Simulation summary

[r2SCAN-L] hexagonal YSi2, Ir substituting for Si (Ir_Si), 3.12% Ir: average DOS within approximately ±0.4 eV of the Fermi level = 0.478 states/eV per atom
[v2-sregTM] Pb2SnHgTe4 (P2/m, #10): average DOS within approximately ±0.4 eV of the Fermi level = 0.281 states/eV per atom
[TPSS] Yb3Pt4 (R-3, #148): average DOS within approximately ±0.4 eV of the Fermi level = 0.447 states/eV per atom
[r2SCAN] Ta12Cr (R-3m, #166): average DOS within approximately ±0.4 eV of the Fermi level = 0.751 states/eV per atom
[PBEsol] La2Ir3Ga (R-3m, #166), neutral Ir monovacancy (V_Ir), 24-atom cell: average DOS within approximately ±0.4 eV of the Fermi level = 0.562 states/eV per atom
[r2SCAN+rVV10] La4Pt3Ag (Pmm2), Pb substituting for Ag, 1 in 4: average DOS within approximately ±0.4 eV of the Fermi level = 0.732 states/eV per atom
[PBEsol] Ir5Pt3Ni2 (Cm, #8): average DOS within approximately ±0.4 eV of the Fermi level = 1.355 states/eV per atom, spin polarisation near the Fermi level = -5.51 %, largest local spin magnetic moment μ_spin = 0.294 Bohr magnetons, formation energy referenced to the R-3m phases of Ir4Ni and Pt4Ni = 49.18 meV atom⁻¹
[r2SCAN] MnCoGe (Cmcm): average DOS within approximately ±0.4 eV of the Fermi level = 0.458 states/eV per atom, spin polarisation near the Fermi level = -10.23 %, largest local spin magnetic moment μ_spin = 3.608 Bohr magnetons [experimental value: MnCoGe (hexagonal Ni2In-type, P63/mmc): ordered moment = 2.4 μB (for Mn, NMR)]
[HSE12s] LaAl (Cmcm, #63): average DOS within approximately ±0.4 eV of the Fermi level = 0.528 states/eV per atom
[r2SCAN] Hf2PdNi3Al2 (P-4m2, #115), neutral Al on the Hf site (Al_Hf), 32-atom cell: average DOS within approximately ±0.4 eV of the Fermi level = 0.566 states/eV per atom
[HSE06] MgZrRh (Pnma, #62): average DOS within approximately ±0.4 eV of the Fermi level = 0.517 states/eV per atom
[PBEsol] Mn8N (Fm-3m), O substituting for N, 1 in 4 (remark: doubtful): average DOS within approximately ±0.4 eV of the Fermi level = 1.004 states/eV per atom, spin polarisation near the Fermi level = -16.69 %, net spin magnetization integrated over the cell = 0.325 Bohr magnetons, largest local spin magnetic moment μ_spin = 2.072 Bohr magnetons
[r2SCAN+SOC] Nb7Rh (R-3m, #166), neutral Nb monovacancy (V_Nb) (site 2 of 3), 32-atom cell: average DOS within approximately ±0.4 eV of the Fermi level = 0.881 states/eV per atom
[r2SCAN+SOC] LaNiAl (P2_1/c, #14), Cd substituting for Al (Cd_Al), 1 in 8: average DOS within approximately ±0.4 eV of the Fermi level = 0.564 states/eV per atom
[HSE06] La5Ag2Sn (I4/mcm, #140): average DOS within approximately ±0.4 eV of the Fermi level = 0.969 states/eV per atom
[WC] YRu2Ga2B (P4/mmm, #123): average DOS within approximately ±0.4 eV of the Fermi level = 0.378 states/eV per atom
[r2SCAN] Sc4CuAg5 (Cmmm, #65): average DOS within approximately ±0.4 eV of the Fermi level = 0.633 states/eV per atom, formation energy referenced to the I4/mmm phases of Sc2Ag3 and Sc2Cu3 = 13.62 meV atom⁻¹
[HSE12s] Zr2N (P-3m1), neutral C interstitial, 27-atom cell: average DOS within approximately ±0.4 eV of the Fermi level = 0.519 states/eV per atom
[PBEsol] ThCr2Si2-type BaRu2As2, Cr substituting for Ru (Cr_Ru), 25% Cr: average DOS within approximately ±0.4 eV of the Fermi level = 0.685 states/eV per atom, spin polarisation near the Fermi level = -28.94 %, net spin magnetization integrated over the cell = 2.13 Bohr magnetons, largest local spin magnetic moment μ_spin = 2.190 Bohr magnetons
[r2SCAN] Ru3CoRh2Al6 (Cmmm, #65), neutral Al monovacancy (V_Al) (14-fold site), 36-atom cell: average DOS within approximately ±0.4 eV of the Fermi level = 0.563 states/eV per atom
[OFR2] CaCu2O3 (Pmmn, #59), Bi substituting for Ca (Bi_Ca), 1 in 8: average DOS within approximately ±0.4 eV of the Fermi level = 0.286 states/eV per atom
[PBEsol] D022 NbAl3 (I4/mmm), Co substituting for Nb, 1 in 9: average DOS within approximately ±0.4 eV of the Fermi level = 0.240 states/eV per atom
[HSE06] CuCoCr4S8 (F-43m, #216): average DOS within approximately ±0.4 eV of the Fermi level = 0.197 states/eV per atom, spin polarisation near the Fermi level = 83.14 %, largest local spin magnetic moment μ_spin = 2.988 Bohr magnetons
[vdW-DF2] Ba3Fe2ZnO9 (P-3m1, #164): average DOS within approximately ±0.4 eV of the Fermi level = 0.322 states/eV per atom, spin polarisation near the Fermi level = -27.58 %, largest local spin magnetic moment μ_spin = 2.209 Bohr magnetons